Computed values

Crystal, Space group, Case, Theory, Remark, Result, observed
24R-SiC, R3m, -0.75% biaxial strain in the (0001) plane, Tersoff (force field), -, "energy relative to the unstrained cell 2.193 meV/atom; mean in-plane stress, positive in tension -4.713 GPa", -
TiPS3, -, sheet, r2SCAN meta-GGA, doubtful, net magnetic moment 0.2 μB per atom, -
ordered InGa0.5Al0.5O3, #187, "uniaxial strain ∥ [0001]: +1.6%, transverse dimensions constant", DFT (PBE), -, lowest optical phonon at the zone centre (negative if imaginary) 83.19 cm⁻¹; mean electronic relative permittivity 4.358; long-wavelength refractive index (mean over directions) 2.087, -
MgSnZnO3, #156, -, HSE06 hybrid DFT, -, calculated smallest direct gap 2.200 eV, -
ordered In0.5Ga0.5Se0.5Te0.5, #46, -0.75% (001) biaxial strain, DFT (PBE), -, lattice constant a 6.541 Å; lattice constant b 8.379 Å; lattice constant c 8.456 Å; density 5.606 g/cm³; mean distance to the nearest neighbour 2.719 Å; shortest distance from Te to its first shell of neighbours 2.678 Å, -
V2Nb2MoC5, #166, -, MACE-MPA-0 (machine-learned potential), without LO-TO splitting, highest zone-center phonon frequency 629 cm⁻¹, -
Cu2ScGaO4, #149, -, DFT (PBE), -, mean electron effective mass 0.59 electron masses, -
ordered Ba0.5Sr0.5Hf0.5Ti0.5O3, #47, -, DFT (PBEsol), -, mean electron effective mass 0.61 electron masses, -
wurtzite Si0.5Ge0.5, #186, -, DFT (PBE), -, formation energy 0.0 eV per atom, -
InAl3Sb4, R3m, -, DFT-LDA, -, calculated band gap 0.5 eV, -
WVSeTe3, #156, -, DFT-LDA, doubtful, density of states within about 0.2 eV of the Fermi level 0.435 states/eV per atom; spin polarisation near the Fermi level -4.76 %, -
CsAlS2, Fd-3m, -, DFT (PBEsol), -, Poisson's ratio (Hill average) 0.366, -
ScTaO4, #65, -1% (100) biaxial strain, DFT (PBEsol), -, lowest optical phonon at the zone centre (negative if imaginary) 83.71 cm⁻¹; mean electronic relative permittivity 5.367, -
GeSb2S4, -, sheet, rev-vdW-DF2, doubtful, ionization potential 6.2 eV, -
zinc-blende HgTe, -, -, PBE+D3(BJ), -, volume 35 Å³ per atom, volume = 33.50 Å³/atom (diffraction)
W2GeSi3, Cm, -, PET-OMAD-S (machine-learned potential), -, formation energy -0.3 eV per atom, -
MgCoO2, #8, +1% (100) biaxial strain, DFT (PBE), -, "largest spin moment on one atom 2.369 μB; energy relative to the unstrained cell 1.111 meV/atom; mean in-plane stress, positive in tension 1.634 GPa", -
spinel CdCr2Se4, -, -, DFT-LDA, -, net magnetic moment 0.9 μB per atom, saturation moment per atom = 0.8543 μB (magnetometry)
Ti3VSi4, #47, -, r²SCAN+rVV10, -, volume 14 Å³ per atom, -
B2 ZrRu, #221, -, CHGNet 0.3.0 (machine-learned potential), without LO-TO splitting, highest zone-center phonon frequency 44 cm⁻¹, -
Be2NiZnAl2, #6, external pressure of 4 GPa, MACE-MPA-0 (machine-learned potential), -, volume 13 Å³ per atom, -
SnMgS2, #123, -, rVV10, -, lowest optical phonon at the zone centre (negative if imaginary) 21.75 cm⁻¹, -
calcite-type CdCO3, -, -3.6% (10-10) biaxial strain, PBE+D3, -, volume 11 Å³ per atom, unstrained CdCO3 (R-3c): volume = 11.39 Å³/atom (diffraction)
L12 Ni3Fe, Pm-3m, -, SCAN, -, volume 11 Å³ per atom, volume = 11.14 Å³/atom (diffraction)